First-principles data

Task: estimate the HSE06 result for Cd2SPo (110) (No. 122) (6.7 Å film).
Answer: computed smallest direct gap 1.966 eV

Task: estimate the SCAN+rVV10 result for the (010) surface of Ba2SeTe (Pmmn) (13.5 Å film).
Answer: computed smallest direct gap 1.973 eV

Task: estimate the HSE06 result for InCdSbSe (No. 160).
Answer: computed smallest direct gap 0.405 eV and hole mass (harmonic mean over directions) 0.105 m_e

Q: What does TASK give for the (100) surface of tetragonal BaO2 (I4/mmm) (9.4 Å film) (remark: doubtful: the result may have an error that comes from the set-up or the analysis)?
A: The computed smallest direct gap is 2.696 eV.

Task: estimate the PBEsol result for Al4GaP2As3 (100) (No. 119) (5.9 Å film).
Answer: computed smallest direct gap 0.495 eV

Q: What does HSE06 give for Pb3S2Se (No. 71)?
A: The computed smallest direct gap is 0.829 eV.

Task: estimate the r2SCAN result for the (110) surface of In2PBi (I-42d) (6.7 Å film).
Answer: computed smallest direct gap 0.700 eV

Measurements on bulk Si (phase not stated) find a smallest direct gap of 3.4 eV (4.2 K, at the Γ point).
Task: estimate the N12-SX result for a (010)-oriented surface of Si (silicon) (No. 11) (3.8 Å film, hydrogen-capped).
Answer: computed smallest direct gap 3.869 eV

As measured, bulk SiO2 (P42/mnm) has an optical gap of 8.75 eV (single crystal, 290 K, optical absorption threshold).
Task: estimate the MVS result for a (001)-oriented surface of stishovite (silicon dioxide) (No. 136) (9.4 Å film).
Answer: computed smallest direct gap 3.800 eV

Q: What does r²SCAN+D3(BJ)-ATM+SOC give for GaLa2N3 (001) (No. 15) (17.8 Å film)?
A: The computed smallest direct gap is 1.946 eV.

Task: estimate the r2SCAN result for the (111) surface of Ba2MgH6 (Fm-3m) (9.2 Å film).
Answer: computed smallest direct gap 3.383 eV

Task: estimate the GAM result for a sheet of MgBi2Te4 (R-3m) (2 layers).
Answer: computed smallest direct gap 0.927 eV

Task: estimate the sX-LDA result for GeHfO3 (No. 160).
Answer: computed smallest direct gap 4.377 eV

When bulk SnSe (Pnma) is measured, the smallest direct gap is 1.3 eV (bulk).
Task: estimate the HSE03 result for rock-salt tin(II) selenide (110) (12.6 Å film).
Answer: computed smallest direct gap 0.633 eV

Q: What does HISS give for AlGa2ScO6 (001) (No. 15) (7.7 Å film)?
A: The computed smallest direct gap is 5.176 eV.

Q: What does HSE06 give for the (010) surface of Ag2CdSiS3Se (Cm) (15.7 Å film)?
A: The computed smallest direct gap is 2.247 eV.

Task: estimate the LDA result for Tl3SeF (100) (No. 11) (15.2 Å film).
Answer: computed smallest direct gap 1.142 eV

Q: What does HSE06 give for a (001) film of CdHfF6 (about 8 Å thick, with H for the outermost F)?
A: The computed smallest direct gap is 4.200 eV.

Q: What does HSE06 give for the (110) surface of FrInO2 (I-42d) (20.2 Å film)?
A: The computed smallest direct gap is 2.778 eV.

Q: What does PBEsol give for InCd2CuS4 (100) (No. 121) (11.3 Å film)?
A: The computed smallest direct gap is 1.008 eV.

Task: estimate the HISS result for a (001) film of AgYS2 (about 12 Å thick (on the ordered crystal's own axes)).
Answer: computed smallest direct gap 3.203 eV

Task: estimate the LDA result for AlAsSiS (No. 156).
Answer: computed smallest direct gap 1.832 eV

Task: estimate the HSEsol result for CsGeSbBr6 (P312).
Answer: computed smallest direct gap 3.466 eV

Q: What does PBEsol give for the (11-20) surface of AlBNP (P3m1) (9.5 Å film)?
A: The computed smallest direct gap is 1.564 eV.